{"formula": "Ga5Al3Te8", "sg": "P3m1", "xc": "PET-MAD-S 1.6+D3(BJ) (machine-learned potential)", "shear modulus (Hill average) [GPa]": 16.43, "Young's modulus (Hill average) [GPa]": 40.40, "elastic constant C11 [GPa]": 75.37, "elastic constant C12 [GPa]": 19.97, "elastic constant C13 [GPa]": 8.14, "elastic constant C33 [GPa]": 28.74}
{"formula": "PbSiC2", "sg": "R3m", "xc": "SevenNet-l3i5 (machine-learned potential)", "shear modulus (Hill average) [GPa]": 72.61, "Young's modulus (Hill average) [GPa]": 180.0, "elastic constant C11 [GPa]": 208.7, "elastic constant C12 [GPa]": 40.72, "elastic constant C13 [GPa]": 64.92, "elastic constant C33 [GPa]": 299.5}
{"formula": "wurtzite InN", "sg": "P63mc", "xc": "DFT (PBE)", "remark": "doubtful", "shear modulus (Hill average) [GPa]": 52.63, "Young's modulus (Hill average) [GPa]": 138.3, "elastic constant C11 [GPa]": 201.3, "elastic constant C12 [GPa]": 96.76, "elastic constant C13 [GPa]": 77.66, "elastic constant C33 [GPa]": 210.5, "measured": "C12 104 GPa (298 K); InN (P63mc): C11 225 GPa (film, grazing-incidence inelastic x-ray scattering), C13 108 GPa (film, grazing-incidence inelastic x-ray scattering), C33 265 GPa (film, grazing-incidence inelastic x-ray scattering)"}
{"formula": "RhCuAl₂", "sg": "Fm-3m", "xc": "PET-OMat-S (machine-learned potential)", "shear modulus (Hill average) [GPa]": 51.01, "Young's modulus (Hill average) [GPa]": 137.6, "elastic constant C11 [GPa]": 178.8, "elastic constant C12 [GPa]": 138.0, "elastic constant C44 [GPa]": 92.58, "Poisson's ratio (Hill average)": 0.349}
{"formula": "Ru₂CoCu", "sg": "Pmm2", "xc": "PET-OMat-S (machine-learned potential)", "shear modulus (Hill average) [GPa]": 95.07, "Young's modulus (Hill average) [GPa]": 246.6, "Poisson's ratio (Hill average)": 0.297, "longitudinal speed of sound in a polycrystal [km/s]": 5.570, "transverse speed of sound in a polycrystal [km/s]": 2.993, "elastic Debye temperature [K]": 426.5}
{"formula": "Cu₂CN₂", "sg": "I4/mmm", "xc": "DFT (PBEsol)", "shear modulus (Hill average) [GPa]": 26.00, "Young's modulus (Hill average) [GPa]": 72.66, "elastic constant C11 [GPa]": 145.2, "elastic constant C12 [GPa]": 76.69, "elastic constant C13 [GPa]": 111.6}
{"formula": "MoTi", "sg": "Pm-3m", "case": "at the lattice parameters of NbTi", "xc": "PET-OMAD-S (machine-learned potential)", "shear modulus (Hill average) [GPa]": 12.15, "Young's modulus (Hill average) [GPa]": 35.25, "elastic constant C11 [GPa]": 159.9, "elastic constant C12 [GPa]": 97.24, "elastic constant C44 [GPa]": 5.64, "Poisson's ratio (Hill average)": 0.450}
{"formula": "chalcopyrite AgGaS₂", "xc": "DFT (PBEsol)", "shear modulus (Hill average) [GPa]": 21.88, "Young's modulus (Hill average) [GPa]": 59.65, "elastic constant C11 [GPa]": 94.02, "elastic constant C12 [GPa]": 65.08, "elastic constant C13 [GPa]": 62.62, "measured": "shear modulus 19 GPa, Young's modulus 52 GPa, C11 87.9 GPa (chalcopyrite, Brillouin scattering), C12 58.4 GPa (chalcopyrite, Brillouin scattering), C13 59.2 GPa (tetragonal, single crystal, 298 K)"}
{"formula": "Ba2FeTaO6", "sg": "P4/mmm", "xc": "MACE-MPA-0 (machine-learned potential)", "remark": "not the ground state", "shear modulus (Hill average) [GPa]": 80.89, "Young's modulus (Hill average) [GPa]": 203.8, "elastic constant C11 [GPa]": 271.9, "elastic constant C12 [GPa]": 95.58, "elastic constant C13 [GPa]": 92.94, "elastic constant C33 [GPa]": 186.1}
{"formula": "TiWAl₆", "sg": "P4/mmm", "xc": "EAM (force field)", "remark": "doubtful: it relaxed to a cell whose proportions differ from the given one's by over 8%", "shear modulus (Hill average) [GPa]": 25.16, "Young's modulus (Hill average) [GPa]": 68.52, "elastic constant C11 [GPa]": 107.6, "elastic constant C12 [GPa]": 75.15, "elastic constant C13 [GPa]": 69.60, "elastic constant C33 [GPa]": 100.1}
{"formula": "wurtzite GaN", "sg": "P63mc", "xc": "DFT (PBE)", "shear modulus (Hill average) [GPa]": 104.2, "Young's modulus (Hill average) [GPa]": 260.1, "elastic constant C11 [GPa]": 323.7, "elastic constant C12 [GPa]": 113.2, "elastic constant C13 [GPa]": 80.15, "measured": "shear modulus 118 GPa, Young's modulus 295 GPa (nanoindentation), C11 390 GPa (wurtzite, single crystal, bulk), C12 145 GPa (wurtzite, single crystal, bulk), C13 106 GPa (wurtzite)"}
{"formula": "B1 AlN", "case": "at the lattice parameters of TiN", "xc": "DFT (PBE)", "shear modulus (Hill average) [GPa]": 130.0, "Young's modulus (Hill average) [GPa]": 300.5, "elastic constant C11 [GPa]": 206.9, "elastic constant C12 [GPa]": 114.9, "elastic constant C44 [GPa]": 252.2, "measured": "unstrained AlN (P63mc): shear modulus 127 GPa (ceramic, hot pressed, 1% porosity); unstrained AlN (phase not stated): Young's modulus 310 GPa (ceramic, liquid-phase sintered)"}
{"formula": "La₂TiFeO₆", "sg": "Fm-3m", "xc": "PET-OMat-S (machine-learned potential)", "shear modulus (Hill average) [GPa]": 74.60, "Young's modulus (Hill average) [GPa]": 192.3, "elastic constant C11 [GPa]": 275.1, "elastic constant C12 [GPa]": 89.75, "elastic constant C44 [GPa]": 64.49, "Poisson's ratio (Hill average)": 0.289}
{"formula": "Y₄As₃F₃", "sg": "P2/m", "xc": "DFT (PBE)", "shear modulus (Hill average) [GPa]": 22.49, "Young's modulus (Hill average) [GPa]": 60.57}
{"formula": "ordered HgS₀.₅Se₀.₅", "sg": "P3m1", "xc": "DFT (PBE)", "remark": "doubtful", "shear modulus (Hill average) [GPa]": 13.77, "Young's modulus (Hill average) [GPa]": 37.53, "elastic constant C11 [GPa]": 64.56, "elastic constant C12 [GPa]": 39.93, "elastic constant C13 [GPa]": 30.89, "elastic constant C33 [GPa]": 76.92}
{"formula": "K₂CdZnP₂", "sg": "P-6m2", "case": "at the lattice parameters of K₂CdZnAs₂", "xc": "PET-MAD-S 1.6 (machine-learned potential)", "shear modulus (Hill average) [GPa]": 21.13, "Young's modulus (Hill average) [GPa]": 49.93, "elastic constant C11 [GPa]": 77.45, "elastic constant C12 [GPa]": 19.32, "elastic constant C13 [GPa]": 6.72, "elastic constant C33 [GPa]": 35.67}
{"formula": "MgCu₂SiO₄", "sg": "P-3m1", "xc": "MACE-MPA-0 (machine-learned potential)", "shear modulus (Hill average) [GPa]": 51.91, "Young's modulus (Hill average) [GPa]": 138.2, "elastic constant C11 [GPa]": 197.2, "elastic constant C12 [GPa]": 82.95, "elastic constant C13 [GPa]": 98.99, "elastic constant C33 [GPa]": 302.6}
{"formula": "MgTiCo₆C₂", "sg": "P4/mmm", "xc": "DFT (r2SCAN)", "shear modulus (Hill average) [GPa]": 108.3, "Young's modulus (Hill average) [GPa]": 281.7, "elastic constant C11 [GPa]": 437.5, "elastic constant C12 [GPa]": 135.9, "elastic constant C13 [GPa]": 144.2, "elastic constant C33 [GPa]": 402.4}
{"formula": "GaIn2N3", "sg": "P-3m1", "xc": "DFT (PBE)", "shear modulus (Hill average) [GPa]": 76.02, "Young's modulus (Hill average) [GPa]": 198.7, "elastic constant C11 [GPa]": 280.9, "elastic constant C12 [GPa]": 148.7, "elastic constant C13 [GPa]": 81.30}
{"formula": "chalcopyrite MgGeAs₂", "xc": "DFT (r2SCAN)", "shear modulus (Hill average) [GPa]": 29.48, "Young's modulus (Hill average) [GPa]": 76.03, "elastic constant C11 [GPa]": 92.65, "elastic constant C12 [GPa]": 44.28, "elastic constant C13 [GPa]": 48.78}
{"formula": "Pt₂Co₃AgAl₆", "sg": "P-3m1", "xc": "PET-OMat-S (machine-learned potential)", "shear modulus (Hill average) [GPa]": 42.44, "Young's modulus (Hill average) [GPa]": 116.6, "elastic constant C11 [GPa]": 246.2, "elastic constant C12 [GPa]": 120.0, "elastic constant C13 [GPa]": 96.67, "elastic constant C33 [GPa]": 259.5}
{"formula": "BiIn₃SeTe₅", "sg": "Cm", "xc": "MACE-MPA-0+D3(BJ) (machine-learned potential)", "shear modulus (Hill average) [GPa]": 12.55, "Young's modulus (Hill average) [GPa]": 33.79}
{"formula": "Sr₂ZrHfO₆", "sg": "Pmm2", "xc": "SevenNet-l3i5 (machine-learned potential)", "shear modulus (Hill average) [GPa]": 65.43, "Young's modulus (Hill average) [GPa]": 170.5, "Poisson's ratio (Hill average)": 0.303, "longitudinal speed of sound in a polycrystal [km/s]": 6.127, "transverse speed of sound in a polycrystal [km/s]": 3.256, "elastic Debye temperature [K]": 443.6}
{"formula": "ordered Cd₀.₆₂₅Zn₀.₃₇₅Se", "sg": "Cm", "xc": "Stillinger-Weber (force field)", "shear modulus (Hill average) [GPa]": 30.91, "Young's modulus (Hill average) [GPa]": 78.86, "Poisson's ratio (Hill average)": 0.276, "longitudinal speed of sound in a polycrystal [km/s]": 4.221, "transverse speed of sound in a polycrystal [km/s]": 2.349, "elastic Debye temperature [K]": 263.7}
{"formula": "SrAgSCl", "sg": "P4/nmm", "xc": "SevenNet-0 (machine-learned potential)", "shear modulus (Hill average) [GPa]": 8.00, "Young's modulus (Hill average) [GPa]": 22.46, "elastic constant C11 [GPa]": 55.28, "elastic constant C12 [GPa]": 24.42, "elastic constant C13 [GPa]": 33.11, "elastic constant C33 [GPa]": 57.64}
{"formula": "Y₂GaN₃", "sg": "I4/mmm", "case": "at the lattice parameters of Y₂InN₃", "xc": "DFT (PBEsol)", "shear modulus (Hill average) [GPa]": 91.82, "Young's modulus (Hill average) [GPa]": 218.5, "elastic constant C11 [GPa]": 275.3, "elastic constant C12 [GPa]": 28.98, "elastic constant C13 [GPa]": 72.73}
{"formula": "ZnTe", "sg": "F-43m", "xc": "CHGNet 0.3.0 (machine-learned potential)", "shear modulus (Hill average) [GPa]": 6.41, "Young's modulus (Hill average) [GPa]": 18.59, "elastic constant C11 [GPa]": 66.85, "elastic constant C12 [GPa]": 58.95, "elastic constant C44 [GPa]": 8.87, "Poisson's ratio (Hill average)": 0.450, "measured": "shear modulus 23.5 GPa, Young's modulus 64 GPa (zincblende, isotropic polycrystal average), C11 71.3 GPa (300 K), C12 40.8 GPa (zincblende, 298 K), C44 31.2 GPa (300 K), Poisson's ratio 0.3 (isotropic average of measured elastic constants)"}
{"formula": "Bi₂InN₃", "sg": "P-3m1", "xc": "PET-OMat-S (machine-learned potential)", "shear modulus (Hill average) [GPa]": 53.32, "Young's modulus (Hill average) [GPa]": 141.6, "elastic constant C11 [GPa]": 199.8, "elastic constant C12 [GPa]": 106.5, "elastic constant C13 [GPa]": 99.49, "elastic constant C33 [GPa]": 222.6}
{"formula": "Ga6P2AsSb3", "sg": "Pmm2", "xc": "PET-OMAD-S (machine-learned potential)", "shear modulus (Hill average) [GPa]": 32.38, "Young's modulus (Hill average) [GPa]": 82.06, "Poisson's ratio (Hill average)": 0.267, "Vickers hardness (empirical estimate) [GPa]": 4.889, "longitudinal speed of sound in a polycrystal [km/s]": 4.427, "transverse speed of sound in a polycrystal [km/s]": 2.495}
{"formula": "Fe₃Ir₃AsP₂", "sg": "Pm", "xc": "MACE-MPA-0 (machine-learned potential)", "shear modulus (Hill average) [GPa]": 57.82, "Young's modulus (Hill average) [GPa]": 158.5}
{"formula": "PbGe₄Se₃Te₂", "sg": "R3m", "xc": "PET-OMAD-S (machine-learned potential)", "shear modulus (Hill average) [GPa]": 11.54, "Young's modulus (Hill average) [GPa]": 31.52, "elastic constant C11 [GPa]": 84.27, "elastic constant C12 [GPa]": 22.38, "elastic constant C13 [GPa]": 28.25, "elastic constant C33 [GPa]": 42.02}
{"formula": "IrMnCoSi", "sg": "F-43m", "xc": "MACE-MPA-0 (machine-learned potential)", "shear modulus (Hill average) [GPa]": 69.08, "Young's modulus (Hill average) [GPa]": 188.1, "elastic constant C11 [GPa]": 270.2, "elastic constant C12 [GPa]": 205.2, "elastic constant C44 [GPa]": 113.8, "Poisson's ratio (Hill average)": 0.362}